Computed values

formula  space group  case  theory  remark  result  experiment
Mg4RhCd  P4/mmm  -  DFT (PBEsol)  without LO-TO splitting  top optical phonon 349 cm-1  -
Cs2ZnF5  P4/mmm  -2% (001) biaxial strain  WC  doubtful: the average over energy may be far from the value at the Fermi level itself, and can even change the other way  density of states within about 0.2 eV of the Fermi level 0.852 states/eV per atom  -
MgGaAlSeSTe2  P1  -  evGW@r²SCAN  -  theoretical band gap 3.47 eV  -
Be2PbSiP4  I-4  -  DFT (PBEsol)  -  bulk modulus 82 GPa  -
VFePtPd  I-4m2  -  r2SCAN meta-GGA  doubtful  lattice constant a 3.810 Å; lattice constant c 7.752 Å; density 12.05 g/cm³; mean distance to the nearest neighbour 2.694 Å  -
HfTiSnO6  P312  at 1.5 GPa  r2SCAN meta-GGA  -  change in volume -0.699 %  -
BaCuAuF6  C2  -  r2SCAN meta-GGA  -  volume 15.9 Å³/atom  -
BaAl2Si2O8  P-3  -  MACE-MPA-0 (machine-learned potential)  -  lowest optical phonon at the zone centre (negative if imaginary) 74.76 cm⁻¹  -
SrClI  P4/nmm  at the lattice parameters of SrBrI  revM11  -  theoretical smallest direct gap 9.255 eV  -
W2NbAl  P42/mmc  -  HISS  -  theoretical band gap 0.00 eV  -
HfPt7  Fm-3m  -  MACE-MPA-0 (machine-learned potential)  -  volume 16.1 Å³/atom  -
Co2RuSi2  I4/mmm  +2% (001) biaxial strain  r2SCAN meta-GGA  -  lowest optical phonon at the zone centre (negative if imaginary) 22.71 cm⁻¹  -
Ga4BP5  I-4  at the lattice parameters of Ga4BAs5  GLLB-SC  -  theoretical band gap 2.24 eV  -
MoRhP  P-62m  -  DFT (PBEsol)  -  elastic constant C33 411.0 GPa; elastic constant C44 146.7 GPa; Poisson's ratio (Hill average) 0.301; longitudinal speed of sound in a polycrystal 6.759 km/s; transverse speed of sound in a polycrystal 3.606 km/s; elastic Debye temperature 505.2 K  -
PdCoO2 delafossite  -  +1.2% (0001) biaxial strain  vdW-DF2  without LO-TO splitting  top optical phonon 620 cm-1  unstrained PdCoO2 (delafossite, R-3m): highest zone-centre phonon 730 cm⁻¹ (single crystal)
half-Heusler MgCuSb  F-43m  -  HISS  without LO-TO splitting  top optical phonon 206 cm-1  -